First-principles data

Q: What does HSE06+D3(BJ) give for Mo3VSe7Te (Cm)?
A: The density of states within about 0.4 eV of the Fermi level is 0.319 states/eV per atom.

Task: estimate the r²SCAN result for KInP2S7 (C2).
Answer: lattice constant a 8.812 Å, lattice constant b 10.08 Å and lattice constant c 6.481 Å
Measurements on it find a = 8.751, b = 9.969, c = 6.315 Å (X-ray diffraction on a twinned crystal, on the paper's own axes).

Task: estimate the PBEsol result for the (311) surface of AuIn2 (Fm-3m) (5.9 Å film).
Answer: density of states within about 0.2 eV of the Fermi level 0.563 states/eV per atom

Q: What does HSE06 give for a neutral P vacancy defect in IrFeCaP2 (I-4m2, #119) (25-atom cell)?
A: The density of states within about 0.4 eV of the Fermi level is 0.276 states/eV per atom.

Task: estimate the MS0 result for a (11-20)-oriented surface of Cu2NiBa (R3m, #160) (4.2 Å film).
Answer: work function 3.26 eV

Task: estimate the r²SCAN result for ZnSr2Ba (P4/mmm, #123).
Answer: lattice constant a 4.020 Å, lattice constant c 10.87 Å, density 3.574 g/cm³, mean distance to the nearest neighbour 3.548 Å and shortest distance between two atoms 3.391 Å

Q: What does PET-OMat-S (machine-learned potential) give for CoScBN (P4/nmm, #129)?
A: The volume is 10.1 Å³ per atom.

Q: What does BEEF-vdW give for a (110)-oriented surface of In5Rh2 (C2/m, #12) (11.1 Å film)?
A: The calculated band gap is 0.00 eV.

Task: estimate the rVV10 result for PtTeSe4 (C2/m) (remark: without LO-TO splitting).
Answer: top optical phonon 186 cm⁻¹

Task: estimate the r²SCAN result for LiUO3 (R3c).
Answer: net moment 0.20 μB per atom

Task: estimate the r²SCAN result for CrCsP2S7 (C2, #5).
Answer: lattice constant a 8.635 Å, lattice constant b 9.655 Å and lattice constant c 6.949 Å
Measurements on it find a = 8.587, b = 9.546, c = 6.75 Å (single crystal, 290 K, single-crystal X-ray diffraction, on the paper's own axes).

Task: estimate the PBEsol result for a neutral P vacancy defect (next to 4 La and 2 Y) in YLaP2 (P4/mmm, #123) (32-atom cell, from the pure elements).
Answer: defect formation energy 2.85 eV

Task: estimate the N12 result for Pd3Ni3Ge2Si (P-62m).
Answer: calculated band gap 0.00 eV

Q: What does HSE06 give for AlCuSeTe (I212121, #24)?
A: The shear modulus (Hill average) is 27.46 GPa, the Young's modulus (Hill average) is 71.08 GPa, the Poisson's ratio (Hill average) is 0.294, the longitudinal speed of sound in a polycrystal is 4.342 km/s, the transverse speed of sound in a polycrystal is 2.344 km/s and the elastic Debye temperature is 267.5 K.

Task: estimate the r²SCAN result for Cs2N3Br (P4/mbm, #127).
Answer: volume 27.8 Å³ per atom

Q: What does HSE06 give for a neutral O vacancy defect in TlRuTeO6 (P312, #149) (27-atom cell)?
A: The density of states within about 0.4 eV of the Fermi level is 0.124 states/eV per atom, the spin polarisation near the Fermi level is -57.39 %, the net spin moment of the cell is 5 μB and the largest spin moment on one atom is 1.234 μB.

Q: What does SOGGA give for the (110) surface of NbW (Amm2) (7.8 Å film)?
A: The density of states within about 0.2 eV of the Fermi level is 0.943 states/eV per atom.

Q: What does PBEsol give for a neutral O interstitial defect in Rh6MnSc (Pmmm, #47) (32-atom cell)?
A: The density of states within about 0.4 eV of the Fermi level is 1.026 states/eV per atom, the net spin moment of the cell is 0.000 μB and the largest spin moment on one atom is 2.898 μB.

Task: estimate the HSEsol+SOC result for a sheet of Sr2TeBr2 (R-3m) (1 layer).
Answer: ionization potential 6.15 eV

Task: estimate the HSEsol result for neutral antisite Rh on the Ru sublattice in Al3Rh2Ru (P4/mmm, #123) (24-atom cell).
Answer: density of states within about 0.4 eV of the Fermi level 0.154 states/eV per atom

Q: What does PBEsol give for a nanosheet of GeP (R3m, #160) (4 layers) (remark: doubtful)?
A: The ionization potential is 4.85 eV.

Task: estimate the MACE-MPA-0+D3(BJ) (machine-learned potential) result for a neutral O interstitial defect in Pt2Hf2S3Se5 (P3m1, #156) (48-atom cell, from the pure elements).
Answer: defect formation energy -1.94 eV

Task: estimate the LDA result for Sc4GaN3 (P63/mmc).
Answer: density of states within about 0.4 eV of the Fermi level 0.260 states/eV per atom

Task: estimate the r²SCAN result for a neutral Pt vacancy (site 1 of 5) in Mn3Pt12Sn (P4/mmm) (32-atom cell).
Answer: density of states within about 0.4 eV of the Fermi level 0.657 states/eV per atom, spin polarisation near the Fermi level 11.55 %, net spin moment of the cell 27.14 μB and largest spin moment on one atom 4.063 μB

Task: estimate the r2SCAN+D3(BJ) result for AlSb (P42/mnm, #136).
Answer: volume 30.5 Å³ per atom
Measurements on AlSb (F-43m) find a volume of 28.86 Å³/atom (diffraction).

Q: What does PET-OMAD-S (machine-learned potential) give for Y2Cu4Al3Ga (Amm2)?
A: The elastic Debye temperature is 241.7 K.

Q: What does r²SCAN give for a (110)-oriented surface of Al3AgY4 (P4/mmm, #123) (12.6 Å film)?
A: The surface energy is 1.15 J/m².

Task: estimate the PET-OMat-S (machine-learned potential) result for Cl replacing B in Pt2Rh4Sc2B (I4/mmm, #139) (1 in 4).
Answer: substitution energy 4.58 eV

Task: estimate the PBEsol result for tetragonal CdCu2GeSe4.
Answer: energy of formation -0.32 eV per atom

Q: What does r²SCAN give for a neutral N vacancy (site 4 of 4) in Sc5Ga2N7 (C2/m) (42-atom cell, from the pure elements)?
A: The defect formation energy is 3.20 eV.

Task: estimate the rVV10 result for a nanosheet of ordered SnS0.25Se1.75 (Cm, #8) (1 layer) (remark: doubtful).
Answer: ionization potential 6.11 eV

Task: estimate the HSE06+D3(BJ) result for Pt2SnV2Se10 (Cm, #8).
Answer: net moment 0.16 μB per atom